compound & space group & system & measured & functional & remark & result \\
\hline
vacancy-ordered double perovskite cesium hexabromostannate (111) surface & Fm3̄m, No. 225 & 12.5 Å thick film & - & r2SCAN+D3(BJ) & doubtful: it includes the strain energy of another functional's geometry & surface energy per unit area 0.14 J m⁻² \\
Hf₃Zr₂C₂N₃ (110) surface & I4mm, No. 107 & 9.1 Å thick film & - & DFT-r2SCAN & - & surface energy per unit area 1.63 J m⁻² \\
YZrBi & I4/mmm, No. 139 & Sb substitutional on Bi, 1 out of 10 & - & r2SCAN+rVV10 & - & substitution energy -0.76 eV \\
Ni2As & Fm-3m & - & - & MACE-MPA-0 (machine-learned potential) & - & E_f -0.23 eV/atom \\
Sr2Cu2ZnO2S2 & I4/mmm & - & - & DFT-r2SCAN & - & calculated smallest valence-to-conduction band gap at the same k-point 1.554 eV \\
V₇PbAl₄C₄ & P6̄m2, No. 187 & intermediate pair configuration & - & DFT-r2SCAN & doubtful: it includes the strain energy of another functional's geometry & pair association energy (negative favors association) 0.151 eV \\
VAlF₅ (001) surface & Immm, No. 71 & 7.6 Å thick film & - & PBEsol+U & - & largest on-site spin moment 2.840 Bohr magnetons \\
ScTaCo₂Bi₂ (100) surface & Pmn2₁, No. 31 & 4.3 Å thick film & - & DFT-r2SCAN & - & mean nearest-neighbor separation 2.405 Å; separation of the film's two opposite outermost atomic planes 2.857 Å; separation of the closest pair of atoms 2.251 Å \\
YTlSSe & P6₃mc, No. 186 & Br substitutional on S, 1 out of 8 & - & DFT-r2SCAN & - & total magnetization of the cell 1 Bohr magnetons; largest on-site spin moment 0.120 Bohr magnetons \\
BaAuIn₂Ge (100) surface & I4mm, No. 107 & 9.3 Å thick film & - & DFT-PBEsol & - & electron work function 3.71 eV \\
AgPdAuSn4 & P2/m & - & - & PET-MAD-S 1.6 (machine-learned potential) & - & transverse wave speed cT in a polycrystalline solid 1.465 km s⁻¹; Debye temperature (elastic) 173.2 K \\
Sc₂MnGe₂ & P4/mbm, No. 127 & - & - & DFT-r2SCAN & not the ground state & a-axis lattice constant 6.733 Å; unit-cell edge length c 4.026 Å \\
NiS2 & P21/c & - & NiS2 (vaesite, Pa-3): band gap = 0.3 eV (300 K, approximate value) & vdW-DF3-opt2 & - & calculated energy gap 0.00 eV \\
La2AuGe & P4/mmm & (110) surface, 5.1 Å film & - & DFT-PBEsol & - & electron work function 3.00 eV \\
Co₃Ni₂Cu₃ & R3m, No. 160 & - & - & DFT-r2SCAN & - & mean density of states in a window of roughly ±0.4 eV centred on EF 0.773 states/eV per atom; degree of spin polarisation around EF -59.39 %; largest on-site spin moment 1.940 Bohr magnetons \\
BaLaS2F & P4/nmm & (100) surface, 8.3 Å film & - & HSEsol & - & calculated smallest valence-to-conduction band gap at the same k-point 2.326 eV \\
Ti2WCo3Al2Ge & Pm & - & - & DFT (LDA) & - & mean density of states in a window of roughly ±0.4 eV centred on EF 0.780 states/eV per atom \\
Mg₂LaInSi (100) surface & I4mm, No. 107 & 6.6 Å thick film & - & DFT-PBEsol & doubtful & mean density of states in a window of roughly ±0.2 eV centred on EF 0.830 states/eV per atom \\
ordered AlP₀.₅Sb₀.₅ (110) surface & I4̄2d, No. 122 & 10.3 Å thick film & - & DFT-r2SCAN & - & electron affinity 4.45 eV \\
RuRh8 & - & (100) film, about 8 Å thick ({110} on the underlying cubic axes) & - & DFT-PBEsol & - & electron work function 4.58 eV \\
layered LiRhO₂ & - & Mg substitutional on Li, 1 out of 13 & - & WC & doubtful: it includes the strain energy of another functional's geometry & substitution energy 0.29 eV \\
K₂CuVS₄ (100) surface & Fddd, No. 70 & 6.7 Å thick film & - & r2SCAN+rVV10 & doubtful: it includes the strain energy of another functional's geometry & surface energy per unit area 1.03 J m⁻² \\
MnRuCoSi (110) surface & F4̄3m, No. 216 & 4.0 Å thick film & - & DFT-PBEsol & - & net spin moment 0.98 Bohr magnetons per atom \\
skippenite (Bi2Se2Te) & R-3m & - & Bi2Se2Te (alloy, R-3m): band gap = 0.25 eV (ARPES at 10-80 K) & DFT (LDA) & - & calculated largest gap near EF 0.633 eV; calculated energy gap between occupied and unoccupied states 0.633 eV \\
ordered HfS₁.₅Se₀.₅ & - & P substitutional on Se in a sheet, 1 out of 6 & - & DFT-r2SCAN & - & a-axis lattice constant 7.305 Å; vertical distance between the top and bottom atoms 3.243 Å; mean distance between the dopant and its 3 nearest neighbours 2.522 Å; relative change in area per atom -0.835 % \\
Mo₃Co₃Al₂ (101̄0) surface & R32, No. 155 & 6.0 Å thick film & - & DFT-PBEsol & - & surface energy per unit area 2.52 J m⁻² \\
Ca₃Pd₄Bi₂ & C2/m, No. 12 & neutral Pd vacancy (9-fold site), 36-atom supercell, referenced to the pure elements & - & DFT-HSE06 & doubtful: it includes the strain energy of another functional's geometry & defect formation energy 1.27 eV \\
MnPtGe & P6̄m2, No. 187 & - & - & DFT-r2SCAN & - & mean density of states in a window of roughly ±0.2 eV centred on EF 0.358 states/eV per atom; average band velocity magnitude at EF 6.299 10⁵ m/s; degree of spin polarisation around EF -28.58 %; largest on-site spin moment 3.995 Bohr magnetons \\
CsYbS2 & R-3m & - & - & DFT-r2SCAN & - & V/N 28.0 Å3/atom \\
Ta₂WMo₂S₁₀ & Cm, No. 8 & ultrathin sheet, 1-layer & - & r2SCAN+D3(BJ) & - & cleavage energy 0.48 J m⁻² \\
AgAl3In2Se8 & P-4 & - & - & SCAN & doubtful: it includes the strain energy of another functional's geometry & E_f -0.77 eV/atom \\
antarcticite (CaH₁₂O₆Cl₂) & - & neutral Cl vacancy, 42-atom supercell, referenced to the pure elements & - & r2SCAN+rVV10 & doubtful: it includes the strain energy of another functional's geometry & defect formation energy 4.70 eV \\